Calculated properties

DFT (r2SCAN) run on Ca3MgPSbI2 [Pm] finished: heat of formation = -1.44 eV atom⁻¹
DFT (PBEsol) run on cubic BAs [F-43m], -0.8% [110] uniaxial strain finished: ΔE vs. the undeformed cell = 0.857 meV/atom, uniaxial tensile stress (negative in compression) = -2.504 GPa
DFT (PBEsol) run on VFeF6 [R-3], +2% biaxial strain in the (0001) plane (remark: doubtful) finished: lattice parameter c = 13.21 Å, εzz (z normal to the (0001) plane) = -0.678 %
DFT (r2SCAN) run on KBaHgBi intermetallic [F-43m] finished: lattice parameter a = 8.408 Å, mass density = 6.548 g/cm3, mean nearest-neighbour distance = 3.641 Å
DFT (LDA) run on Zr3Ti3Te4 [Amm2], -1% uniaxial strain along [100] finished: average volume per atom = 22.5 Å³/atom
PET-OMAD-S (machine-learned potential) run on mercury lead bromide (HgPb2Br4) [C2/m] finished: lowest zone-centre optic mode frequency (negative when imaginary) = 15.78 cm-1
DFT (r2SCAN) run on InBN2 [P-4m2] finished: calculated energy band gap = 1.12 eV
DFT (r2SCAN) run on FeSr2O2F2 [I4/mmm] finished: heat of formation = -3.05 eV atom⁻¹
DFT (PBEsol) run on lutetium indium aluminum oxide (LuInAl2O6) [P-3m1] finished: bulk modulus B0 = 194 GPa
rVV10 run on HfVSe2Te2 [P-6m2], on the lattice of HfMoSe2Te2 finished: density of states N(E) averaged over approximately EF ± 0.2 eV = 0.585 states/eV per atom, spin polarisation of the electronic states near the Fermi level = 14.81 %, maximum atom-resolved spin moment = 1.187 μB
DFT (r2SCAN) run on wurtzite MgTe, under an applied pressure of 1 GPa finished: average volume per atom = 32.9 Å³/atom [measured: MgTe (P63mc) at ambient pressure: volume = 33.00 Å³/atom (diffraction)]
vdW-DF2 run on Y4HfZrP6 [Cmmm] finished: density of states N(E) averaged over approximately EF ± 0.4 eV = 0.305 states/eV per atom, E_mix (ref. Y2ZrP3 and Y2HfP3, both I4/mmm) = -0.307 meV/atom
DFT (LDA) run on phi-AgIn2 [I4/mcm], -4.5% biaxial strain in the (110) plane finished: calculated energy band gap = 0.00 eV [measured: unstrained AgIn2 (C16, I4/mcm): band gap = 0 eV (a metal, no gap)]
hybrid DFT (HSE06) run on InAl2Ir3Ru3Zr3 [Imm2] finished: E_mix (ref. ZrRuIrAl and ZrRuIrIn, both F-43m) = 5.064 meV/atom
hybrid DFT (HSE06) run on PdBi2 intermetallic [Cmce] finished: calculated energy band gap = 0.00 eV [measured: PdBi2 (phase not stated): band gap = 0 eV (a metal, no gap)]
optB88-vdW run on WPt2Cu intermetallic [Cmmm] finished: density of states N(E) averaged over approximately EF ± 0.4 eV = 0.509 states/eV per atom
DFT (r2SCAN) run on MgZrRuCu intermetallic [P4mm] finished: heat of formation = -0.24 eV atom⁻¹
MN15 run on γ-Ge3N4, -1.5% [111] uniaxial strain finished: calculated smallest direct gap = 5.177 eV
OFR2 run on Mg2ScAl3O8 [R-3m] finished: E_mix (ref. MgAl2O4 and MgSc2O4, both Fd-3m) = 36.72 meV/atom
hybrid DFT (HSE06) run on anticotunnite Li2O finished: calculated smallest direct gap = 7.407 eV
DFT (LDA) run on lanthanum gold indium silicide (LaAuIn2Si) [Imm2] (remark: doubtful: it includes the strain energy of another functional's geometry) finished: heat of formation = -0.44 eV atom⁻¹
DFT (r2SCAN) run on silver aluminum tin sulfide (AgAlSnS4) [I-4], (001) biaxial strain, ε = +1.6% finished: calculated smallest direct gap = 2.216 eV
r²SCAN+D3(BJ)-ATM run on LiLa2AuO2Se2 [P-4m2], +2.4% biaxial strain in the (001) plane, other dimensions held finished: ΔE vs. the undeformed cell = 12.85 meV/atom, half-trace of the in-plane stress tensor (compression negative) = 4.240 GPa
DFT (r2SCAN) run on Pt2CuIn intermetallic [Pmmm] finished: average volume per atom = 15.4 Å³/atom
hybrid DFT (HSE06) run on AlIn2P2As [Cm] finished: average volume per atom = 24.7 Å³/atom
hybrid DFT (HSE06) run on BaSrAuGa intermetallic [R3m], lattice parameters set to BaSrIrGa values finished: density of states N(E) averaged over approximately EF ± 0.2 eV = 0.764 states/eV per atom, Fermi-surface average of vF = 3.332 10⁵ m/s
N12 run on rubidium calcium magnesium arsenide (Rb2CaMgAs2) [P-4m2] (remark: doubtful) finished: hole eff. mass (directional harmonic avg.) = 1.635 m0
DFT (LDA) run on rubidium gold sulfide (RbAuS) [P-6m2], lattice parameters set to RbAgS values finished: calculated energy band gap = 0.00 eV
DFT (r2SCAN) run on BaMgGa3 intermetallic [F222] finished: lattice parameter a = 6.413 Å, lattice constant b = 6.415 Å, lattice parameter c = 11.51 Å, mass density = 5.204 g/cm3, mean nearest-neighbour distance = 2.848 Å, mean interatomic distance between magnesium and its 4 nearest neighbouring atoms = 2.752 Å
DFT (PBEsol) run on AlAgSO5 [C2/c] finished: heat of formation = -1.60 eV atom⁻¹
PET-OMAD-S (machine-learned potential) run on Al4NP3 [Amm2], +1.5% biaxial strain in the (001) plane, other dimensions held finished: ΔE vs. the undeformed cell = 5.086 meV/atom, half-trace of the in-plane stress tensor (compression negative) = 3.015 GPa
hybrid DFT (HSE06) run on Be2SiGeP3Sb [P1] finished: heat of formation = -0.25 eV atom⁻¹